[DFT (LDA)] monoclinic FePS3 (iron phosphorus trisulfide) (C2/m), Cl substituting for S (Cl_S) (site 1 of 2), 16.7% Cl-doped (remark: doubtful: the moment doesn't fit the electron count, so bands are partly filled on this k-mesh): total magnetic moment per cell = 6.803 Bohr magnetons, largest atomic spin magnetic moment = 2.800 Bohr magnetons
[HSEsol] rhombohedral Pb4S2SeTe (R3m), neutral Se-on-Te antisite (Se_Te), 32-site supercell: calculated largest gap near E_F = 0.738 eV, calculated energy separation between the highest filled and lowest empty states = 0.738 eV
[DFT-PBEsol] rock-salt lead telluride (001) surface (Fm-3m), film thickness 12.9 Å: conduction band minimum below the vacuum level = 3.61 eV [experiment: PbTe (Fm-3m): electron affinity 4.6 eV (photoemission)]
[PBE+D3(BJ)] monoclinic ordered MoSe1.25S0.75 (Cm), two-dimensional structure, number of layers: 2: cleavage energy = 0.55 J m⁻²
[DFT-PBEsol] L10 NiFe (110) surface, film thickness 7.0 Å: ⟨d_NN⟩ = 2.446 angstrom, height difference between the highest and lowest nuclei in the film = 5.277 angstrom, shortest interatomic distance = 2.435 angstrom
[DFT-PBEsol] orthorhombic SnZnCu (110) surface (Fmmm), film thickness 4.5 Å (remark: doubtful: it includes the strain energy of another functional's geometry): γ_surf = 1.01 J m⁻²
[DFT-PBEsol] Co (Fm-3m), Ni substituting for Co, 6.25% Ni: density of states within about 0.4 eV of the Fermi energy = 1.156 states/eV per atom, spin polarisation of the electronic states near the Fermi level = -60.35 %, total magnetic moment per cell = 24.66 Bohr magnetons, largest atomic spin magnetic moment = 1.614 Bohr magnetons
[PBE+D3(BJ)] Ge3H, two-dimensional structure: ionization potential = 4.46 eV